First-principles data

| Crystal | Space group | Case | Theory | Remark | Result | experiment |
|---|---|---|---|---|---|---|
| HgO | P63mc, hexagonal | - | MACE-MPA-0 (machine-learned potential) | doubtful: it relaxed to a cell whose proportions differ from the given one's by over 8% | E_f -0.32 eV atom⁻¹ | HgO (yellow, Pnma): formation enthalpy = -90.21 kJ/mol, or -0.4675 eV/atom (298 K) |
| H8TiN2F6 | P-3m1 | at 2 GPa | rev-vdW-DF2 | - | cell volume per atom 7.9 Å³/atom | H8TiN2F6 (P-3m1) at ambient pressure: volume = 8.39 Å³/atom (diffraction) |
| Ga2Ru3Nb3 | R3m, rhombohedral | - | PBEsol | - | cell volume per atom 15.0 Å³/atom | - |
| GaZnAgS3 | Cm, monoclinic | biaxially strained by +2% in the (001) plane, cell otherwise fixed | mBJ | - | calculated VBM–CBM gap 1.81 eV | - |